cubic BaSnO3 [Pm-3m], +2.4% biaxial strain in the (110) plane by GW (G₀W₀@PBE) → calculated bandgap 0.84 eV [measured: unstrained BaSnO3 (perovskite, Pm-3m): band gap = 3.1 eV]
TaSi3C2Ge2 [P3m1], at 15 GPa by GGA-PBEsol → length of lattice vector a 2.968 Å, c-axis lattice parameter 13.58 Å, calculated density 6.964 g cm⁻³, nearest-neighbor distance averaged over all atoms 2.058 Å, mean distance between the tantalum site and the 10 closest atoms 2.822 Å
cubic hafnium oxide [Fm-3m], external pressure of 9 GPa by vdW-DF-cx → calculated min. direct gap 3.869 eV [measured: HfO2 (monoclinic, P21/c) at ambient pressure: smallest direct gap = 5.61 eV (powder, 300 K, diffuse reflectance)]
InB4P5 [Cm] by PET-OMat-S (machine-learned potential) → softest optical mode frequency at q = 0 (negative if unstable) 87.32 cm-1
gray selenium by r2SCAN+D3(BJ) → c-axis lattice parameter 5.023 Å, calculated density 4.836 g cm⁻³, nearest-neighbor distance averaged over all atoms 2.383 Å, min. Se–1NN distance 2.383 Å, distance from Se to its farthest first-shell neighbor 2.383 Å [measured: a = 4.364, c = 4.959 Å (trigonal (A8)), density = 4.8 g/cm³ (hexagonal-rhombohedral, gray)]
Pb2SiGe3 [Cm] by PET-OMat-S (machine-learned potential) (remark: without LO-TO splitting) → maximum zone-center phonon frequency (no LO-TO splitting) 341 cm-1
V2ScN2I [P-6m2] by PET-OMat-S (machine-learned potential) → softest optical mode frequency at q = 0 (negative if unstable) 49.00 cm-1
zinc-blende AlP [F-43m] by GFN1-xTB (tight binding) → bulk modulus K 69 GPa [measured: bulk modulus = 95 GPa]
AlInPAs [R3m] by GGA-PBEsol → calculated density 4.266 g cm⁻³, nearest-neighbor distance averaged over all atoms 2.431 Å, length of lattice vector a 4.090 Å, c-axis lattice parameter 19.97 Å, mean distance between the arsenic site and the 4 closest atoms 2.522 Å
PtHfSe4 [P2/m] by RPBE (remark: doubtful: it includes the strain energy of another functional's geometry) → enthalpy of formation -0.67 eV per atom
Mo2WNbS8 [P3m1] by LDA (remark: doubtful: it includes the strain energy of another functional's geometry) → enthalpy of formation -1.11 eV per atom
Si5C3Ge2 [R3m] by GGA-PBE (remark: doubtful: the k-mesh, or the interpolation on it, may be too coarse) → N(E) within ~0.2 eV of EF 0.210 states/eV per atom
Cd5S2SeTe2 [R3m] by r²SCAN → length of lattice vector a 4.381 Å, c-axis lattice parameter 53.83 Å, calculated density 5.346 g cm⁻³, nearest-neighbor distance averaged over all atoms 2.626 Å, min. Cd–1NN distance 2.537 Å, distance from Cd to its farthest first-shell neighbor 2.834 Å
SnZrHf2O8 [Pmm2] by HSEsol → calculated min. direct gap 4.071 eV
PdCo [R-3m], biaxially strained by +0.75% in the (10-10) plane by GGA-PBE → calculated bandgap 0.00 eV [measured: unstrained Pd0.5Co0.5 (alloy): band gap = 0 eV (metallic, no gap)]
Ni5Lu [P6/mmm], +1% [1-100] uniaxial strain by MACE-MPA-0 (machine-learned potential) → strain-induced change in total energy 0.803 meV per atom, applied uniaxial stress (σ > 0 for tension) 1.924 GPa